First-principles data

PET-OMat-S (machine-learned potential) run on SnGePb (Imm2) finished: bulk modulus = 36 GPa
vdW-DF run on CdHgI₄ (P-4m2) finished: bulk modulus = 10 GPa
PET-OMat-S (machine-learned potential) run on spinel ZnAl₂S₄, +0.8% uniaxial strain along [110] finished: volume = 18.4 Å³ per atom; vs measured: unstrained ZnAl2S4 (Fd-3m): volume = 17.88 Å³/atom (diffraction)
PBE0@PBE run on ZrOS (P-4m2) finished: calculated smallest direct gap = 3.736 eV
LDA run on TlBiS₂ (R-3m) finished: volume = 25.4 Å³ per atom; vs measured: volume = 26.59 Å³/atom (295 K, diffraction)
PET-OMAD-S (machine-learned potential) run on 10H-SiC (P3m1), -1% uniaxial strain along [1-100] finished: energy relative to the unstrained cell = 1.428 meV/atom, uniaxial stress, positive in tension = -4.431 GPa
GGA-PBEsol run on WMo₃ (P4/mmm) finished: density of states within about 0.2 eV of the Fermi level = 0.560 states/eV per atom, mean Fermi velocity = 4.951 10⁵ m/s
r2SCAN+D3(BJ) run on NbMoReWS₈ (Pmm2), +1% biaxial strain in the (010) plane finished: lattice constant a = 3.269 Å, lattice constant b = 11.95 Å, lattice constant c = 5.603 Å, density = 6.187 g/cm³, mean distance to the nearest neighbour = 2.408 Å, shortest distance from W to its first shell of neighbours = 2.418 Å
GGA-PBE run on Fe7Co3Pd3Ni (P4mm), +3.6% biaxial strain in the (001) plane (remark: doubtful: the average over energy may be far from the value at the Fermi level itself, and can even change the other way) finished: density of states within about 0.4 eV of the Fermi level = 0.988 states/eV per atom, spin polarisation near the Fermi level = -70.51 %
LDA run on NiSbTe₄ (P2/m), +0.8% uniaxial strain along [100] finished: density of states within about 0.2 eV of the Fermi level = 0.589 states/eV per atom
r²SCAN run on LaIr₃ (R-3m), +3% uniaxial strain along [1-100] (remark: doubtful: the cells may differ in a second way, such as a distortion that only some of them made, so their differences needn't come from the stated change) finished: mean distance to the nearest neighbour = 2.749 Å, shortest distance from Ir to its first shell of neighbours = 2.609 Å, longest distance from Ir to its first shell of neighbours = 2.817 Å, mean transverse strain = -1.016 %
MACE-MPA-0+D3(BJ) (machine-learned potential) run on GaB3N3P (Pmm2) finished: bulk modulus = 99 GPa
RPBE run on Ga₂BP₂Sb (P3m1) finished: formation energy = 0.12 eV per atom
vdW-DF-cx run on LaYO₃ (P3m1), at 10 GPa finished: volume = 13.9 Å³ per atom
PBE0 run on Cd₂SSe (Pmn2₁), +2.4% shear strain between [100] and [010] finished: calculated smallest direct gap = 2.409 eV
r²SCAN run on Mg₂TlZn (F-43m) finished: formation energy = 0.14 eV per atom
MACE-MPA-0 (machine-learned potential) run on CoAg₃ (R-3m) (remark: without LO-TO splitting) finished: highest zone-center phonon = 181 cm⁻¹
vdW-DF-C09 run on PtPdNi₂Ge₄ (Pm), -3% uniaxial strain along [001] finished: density of states within about 0.2 eV of the Fermi level = 0.288 states/eV per atom
SevenNet-l3i5 (machine-learned potential) run on SiC₃O₈ (P3m1) (remark: doubtful: it relaxed to a cell whose proportions differ from the given one's by over 8%; without LO-TO splitting) finished: highest zone-center phonon = 1782 cm⁻¹
LDA run on Ge3SiO8 (P2/m) finished: calculated smallest direct gap = 2.278 eV
r2SCAN+rVV10 run on InAl₃N₄ (Pmn2₁) finished: calculated band gap = 2.47 eV
rigid-ion Morse (force field) run on TiSi₂O₆ (C2), at 7.5 GPa finished: volume = 12.0 Å³ per atom
GGA-PBEsol run on Pb2ZrHfO6 (Pmm2), +2% biaxial strain in the (001) plane, other dimensions held finished: energy relative to the unstrained cell = 10.85 meV/atom, mean in-plane stress, positive in tension = 6.234 GPa
PET-OMAD-S+D3(BJ) (machine-learned potential) run on SnHfS₄ (P-3m1) finished: volume = 20.7 Å³ per atom